Computed values

Compound	Symmetry	System	Theory	Cell volume per atom [Å3/atom]	expt.
ScAgSe2	P212121	-	r2SCAN	22.4	-
NbP	P-6m2	-	PBE+rVV10L	16.0	-
Ba3ZrTi2O9	Pmm2, #25	under an applied pressure of 16 GPa	r2SCAN	12.5	-
wurtzite CdSe	P63mc, #186	-	PET-MAD-S 1.6 (machine-learned potential)	28.8	volume = 28.05 Å³/atom (diffraction)
Sc3Nb3Bi2	Amm2	at 2 GPa	LDA	19.7	-
InAlGa2N3P	Pm	-3% biaxial strain in the (001) plane	PBE	14.1	-
CdAs	Fm-3m, #225	-	PET-OMAD-S (machine-learned potential)	21.6	-
Bi4NO4Br	C2/m, #12	uniaxially strained by -1.5% along [010]	PET-OMat-S+D3(BJ) (machine-learned potential)	18.0	-